{"formula": "Zr3WSi2", "sg": "Fmm2, #42", "xc": "DFT (LDA)", "calculated energy band gap [eV]": 0.00}
{"formula": "SnTe3", "sg": "P4/mmm, #123", "xc": "SevenNet-0 (machine-learned potential)", "lowest Γ-point phonon frequency excluding acoustic modes (imaginary reported as negative) [cm^-1]": -31.12}
{"formula": "ordered Ta1.5Nb0.5Mo", "sg": "P4/mmm, #123", "xc": "MACE-MPA-0 (machine-learned potential)", "Voigt–Reuss–Hill shear modulus [GPa]": 57.56, "polycrystalline Young's modulus (Hill) [GPa]": 159.6, "C11 [GPa]": 387.9, "C12 [GPa]": 163.6, "C13 [GPa]": 155.9, "C33 [GPa]": 375.4}
{"formula": "CaLaYZn", "sg": "I4/mmm", "xc": "PET-OMat-S (machine-learned potential)", "remark": "without LO-TO splitting", "ω_max(Γ) [cm^-1]": 164}
{"formula": "Pt2AuZn3", "sg": "P4/mmm", "xc": "AM05", "DOS within ~0.2 eV of EF [states/eV per atom]": 0.261}
{"formula": "RbKCa2Sb2", "sg": "P4mm, #99", "xc": "DFT-PBEsol", "remark": "doubtful", "hole effective mass (harmonic mean over directions) [m_e]": 2.544}
{"formula": "CsAgF6", "sg": "R-3m, #166", "case": "at p = 1.5 GPa", "xc": "vdW-DF-cx", "calculated energy band gap [eV]": 1.13}
{"formula": "CaAgAsO4", "sg": "Cmcm, #63", "xc": "hybrid DFT (HSE06)", "cell length a [angstrom]": 5.875, "b [angstrom]": 9.436, "lattice parameter c [angstrom]": 7.083, "mass per unit volume [g cm⁻³]": 4.853, "mean distance to the closest neighbouring atom [angstrom]": 1.864}
{"formula": "PbZn3S3Te", "sg": "P3m1", "case": "on the lattice of HgZn3S3Te", "xc": "BEEF-vdW", "calculated minimum direct band gap [eV]": 1.040}
{"formula": "body-centered tetragonal indium", "case": "under uniaxial strain of -0.8% in the [110] direction", "xc": "DFT (r2SCAN)", "cell length a [angstrom]": 3.199, "lattice parameter c [angstrom]": 5.117, "mass per unit volume [g cm⁻³]": 7.281, "mean distance to the closest neighbouring atom [angstrom]": 3.199, "shortest In nearest-neighbour distance [angstrom]": 3.199, "largest In–ligand distance in the first coordination shell [angstrom]": 3.423, "lab value": "unstrained In (A6, I4/mmm): density = 7.31 g/cm³ (298 K); unstrained In (tetragonal, I4/mmm): a = 3.25, c = 4.95 Å (298 K)"}
{"formula": "HfNbW2C4", "sg": "Cmmm, #65", "xc": "PET-MAD-S 1.6 (machine-learned potential)", "remark": "without LO-TO splitting", "ω_max(Γ) [cm^-1]": 734}
{"formula": "CsGaS2-mC16", "sg": "C2/c, #15", "xc": "DFT-PBEsol", "lowest Γ-point phonon frequency excluding acoustic modes (imaginary reported as negative) [cm^-1]": 30.23, "orientationally averaged electronic relative permittivity εr,∞": 3.945, "long-wavelength index of refraction (isotropic average)": 1.986}
{"formula": "NbWS2Te2", "sg": "P3m1, #156", "xc": "rev-vdW-DF2", "ΔHf [eV atom⁻¹]": -0.62}
{"formula": "ScGaAl2N4", "sg": "P-42m, #111", "case": "(001) plane strained biaxially by +1%", "xc": "DFT (r2SCAN)", "average volume per atom [Å3/atom]": 11.7}
{"formula": "Cs2CdO2", "sg": "I4/mmm, #139", "xc": "DFT (LDA)", "calculated energy band gap [eV]": 1.68}
{"formula": "ordered Cs0.4Li0.6I", "sg": "C2/m, #12", "xc": "DFT (r2SCAN)", "isotropic aggregate VS [km s⁻¹]": 1.278, "Debye temperature ΘD from the average sound velocity [K]": 124.5}
{"formula": "Si4C3Ge", "sg": "P-43m", "case": "at 4 GPa", "xc": "TASK", "DOS within ~0.2 eV of EF [states/eV per atom]": 0.114}
{"formula": "Hg2ZnSSe2", "sg": "P3m1, #156", "xc": "hybrid DFT (HSE06)", "calculated energy band gap [eV]": 0.31}
{"formula": "HfNi3Zn4", "sg": "I4/mmm, #139", "xc": "DFT-PBEsol", "C33 [GPa]": 201.8, "C44 [GPa]": 62.72, "Poisson's ratio νH in the Hill approximation": 0.345, "polycrystalline longitudinal elastic wave velocity vl [km s⁻¹]": 4.617, "isotropic aggregate VS [km s⁻¹]": 2.244, "Debye temperature ΘD from the average sound velocity [K]": 317.2}
{"formula": "CdBiP", "sg": "C2, #5", "xc": "DFT (r2SCAN)", "mass per unit volume [g cm⁻³]": 6.941, "mean distance to the closest neighbouring atom [angstrom]": 2.507, "cell length a [angstrom]": 4.822, "b [angstrom]": 11.76, "lattice parameter c [angstrom]": 6.360, "conventional unit cell angle β [degrees]": 110.8}
{"formula": "Y3Co2Ga", "sg": "P4/mmm, #123", "xc": "HSE03", "lowest Γ-point phonon frequency excluding acoustic modes (imaginary reported as negative) [cm^-1]": 83.91}
{"formula": "Ta2SbAsO10", "sg": "P-4, #81", "xc": "DFT (LDA)", "remark": "doubtful", "hole effective mass (harmonic mean over directions) [m_e]": 2.810}
{"formula": "ZnB2GeO6", "sg": "R-3, #148", "xc": "hybrid DFT (HSE06)", "calculated minimum direct band gap [eV]": 6.197}
{"formula": "manganese ditelluride (MnTe2)", "sg": "P-3m1, #164", "xc": "DFT (LDA)", "remark": "doubtful", "ΔHf [eV atom⁻¹]": -0.12, "lab value": "MnTe2 (Pa-3): formation enthalpy = -124.7 kJ/mol (powder, 298 K, EMF with liquid electrolyte)"}